Computed values

Formula	Space group	System	experiment	Method	Remark	Result
γ-GaSe	-	aluminum replacing selenium (site 2 of 2), 1 in every 14 substituted	undoped GaSe (R3m): band gap = 2.0 eV	DFT (LDA)	-	calculated widest gap in the density of states around E_F 0.509 eV; calculated energy of the lowest unoccupied state relative to the highest occupied state 0.000 eV
(101̄0)-oriented Pb₃CdS₂Se₂ surface	R3̄m	6.0 Å slab	-	DFT-HSE06	-	mean nearest-neighbour distance 2.665 Å; vertical distance between the film's topmost and bottommost nuclei 7.079 Å; smallest interatomic separation 2.401 Å
Ag₂Al	P6̄2m	neutral aluminum monovacancy (site 2 of 2), 27-atom simulation cell	-	DFT-r2SCAN	doubtful	density of states within about 0.4 eV of the Fermi energy 0.207 states/eV per atom
CoAg₂Cu	Pmm2	-	-	PBEsol+DMFT	-	largest screened d-shell local moment in the paramagnetic phase 1.713 μB; instantaneous d-shell moment (maximum over sites) 1.883 μB
TaWS₃Se	Cm	-	-	HSEsol	-	calculated energy band gap 0.00 eV
In₇As₆Sb	P1	neutral indium monovacancy (site 1 of 7), 28-atom cell, μ_i = μ_i(pure element)	-	DFT-PBEsol	-	defect formation enthalpy ΔH_f 2.79 eV
ScIrCoGa	F4̄3m	-	-	DFT-PBEsol	without LO-TO splitting	ω_max(Γ) 288 cm^-1
(1 0 1)-oriented Zr₄CoPt surface	P4/mcc	4.1 Å slab	-	PET-OMat-S (machine-learned potential)	-	E_surf 1.58 J/m2
Ca₂IrSi	R3m	neutral calcium monovacancy (site 2 of 2), 28-atom cell, μ_i = μ_i(pure element)	-	DFT-PBEsol	-	defect formation enthalpy ΔH_f 2.43 eV
(0 0 1)-oriented Ge surface	P4₂/mnm	10.0 Å thick hydrogen-passivated film	-	DFT-HSE06	-	distance between the slab's top and bottom atomic planes, not counting H 7.540 Å; smallest separation between two non-hydrogen atoms 2.459 Å
(0 1 0)-oriented Hf₃Ti₂C₂N₃ surface	Imm2	6.7 Å slab	-	r2SCAN+SOC	-	work function φ 2.77 eV
GeS₂	P4₂/nmc	vanadium replacing germanium, 1 in every 8 substituted	-	SevenNet-l3i5+D3(BJ) (machine-learned potential)	-	substitutional energy -0.61 eV
TlCr₅S₈	C2/m	neutral chromium monovacancy (site 3 of 3), 28-atom cell, μ_i = μ_i(pure element)	-	SCAN+rVV10	not the ground state; doubtful: it includes the strain energy of another functional's geometry	defect formation enthalpy ΔH_f 4.43 eV
(1 1 0)-oriented HgZnO₂ surface	I4̄2d	3.5 Å slab	-	DFT-PBEsol	-	electron affinity χ 4.45 eV
johachidolite (CaAlB₃O₇)	-	-	-	DSH	-	calculated widest gap in the density of states around E_F 9.351 eV; calculated energy of the lowest unoccupied state relative to the highest occupied state 9.351 eV
InNiSn	F-43m	neutral In-on-Ni antisite, 24-atom cell, from the pure elements	-	rMS-RPBEl	-	defect formation enthalpy ΔH_f 1.92 eV